DFT results

Cs$_{5}$S$_{2}$F (C2/c, No. 15) / r2SCAN+rVV10 / cell volume per atom 36.6 Å3/atom
HfCuZn11 (C2/m) / r²SCAN / cell volume per atom 14.2 Å3/atom
La-Cu-Zn compound La$_{11}$Cu$_{4}$Zn$_{9}$ (Cmmm, No. 65) / r²SCAN / cell volume per atom 24.4 Å3/atom
Cr$_{5}$Te$_{2}$Se$_{6}$ (C2/m, No. 12) / r²SCAN / cell volume per atom 21.9 Å3/atom
rubidium palladium antimonide (Rb$_{2}$PdSb$_{2}$) (Cmcm, No. 63) / r2SCAN+rVV10 / cell volume per atom 34.7 Å3/atom
sodium cerium vanadium fluoride (Na$_{2}$CeVF$_{8}$) (P2/m, No. 10) / r2SCAN+U / cell volume per atom 13.4 Å3/atom
HfKH$_{2}$Cl$_{8}$ (P$\bar{1}$, No. 2) / r2SCAN+rVV10 / cell volume per atom 26.5 Å3/atom
NpNaPo$_{2}$ (R$\bar{3}$m, No. 166) / r2SCAN+rVV10 / cell volume per atom 35.0 Å3/atom
rubidium lithium copper chloride (RbLiCu$_{2}$Cl$_{4}$) (I222, No. 23) / r2SCAN+rVV10 / cell volume per atom 24.2 Å3/atom
Au$_{2}$Hf$_{4}$CN (P$\bar{3}$m1, No. 164) / r²SCAN / cell volume per atom 16.1 Å3/atom
cesium actinium uranium selenide (Cs$_{4}$AcU$_{3}$Se$_{8}$) (R$\bar{3}$m, No. 166) / r2SCAN+rVV10 / cell volume per atom 35.3 Å3/atom
C$_{2}$H$_{8}$N$_{2}$O$_{3}$ (Pna2$_{1}$, No. 33) / r2SCAN+rVV10 / cell volume per atom 8.5 Å3/atom; vs measured: volume 9.27 Å³/atom (173 K, diffraction)
Ta-Nb-Mo compound Ta$_{14}$NbMo (Cmmm, No. 65) / r²SCAN / cell volume per atom 17.9 Å3/atom
Zr$_{2}$GeSb (R$\bar{3}$m, No. 166) / r²SCAN / cell volume per atom 22.7 Å3/atom
calcium yttrium telluride (Ca$_{5}$YTe$_{6}$) (C2/m, No. 12) / r2SCAN+rVV10 / cell volume per atom 31.2 Å3/atom
VRbCl$_{2}$F (P4/mmm, No. 123) / r2SCAN+U / cell volume per atom 21.6 Å3/atom
Ca3NbAs3O (Pnma) / r²SCAN / cell volume per atom 24.5 Å3/atom
Fe-Co-Al compound Fe$_{2}$CoAl (Immm, No. 71) / r²SCAN / cell volume per atom 11.9 Å3/atom
thallium barium iodide (TlBa$_{5}$I$_{4}$) (I4/m, No. 87) / r2SCAN+rVV10 / cell volume per atom 43.6 Å3/atom
α-Li$_{4}$ZnP$_{2}$O$_{8}$ / r²SCAN / cell volume per atom 10.8 Å3/atom
C$_{8}$H$_{12}$ClN$_{3}$O$_{3}$S (P2$_{1}$, No. 4) / r2SCAN+rVV10 / cell volume per atom 9.4 Å3/atom
sodium thallium iodide (Na$_{3}$Tl$_{2}$I$_{5}$) (R$\bar{3}$m, No. 166) / r2SCAN+rVV10 / cell volume per atom 36.4 Å3/atom
lithium thallium tin selenide (LiTlSnSe$_{2}$) (C2/m, No. 12) / r2SCAN+rVV10 / cell volume per atom 27.0 Å3/atom
rubidium niobium chloride (RbNb$_{4}$Cl$_{11}$) (Pmma, No. 51) / r²SCAN / cell volume per atom 23.8 Å3/atom; vs measured: volume 23.01 Å³/atom (diffraction)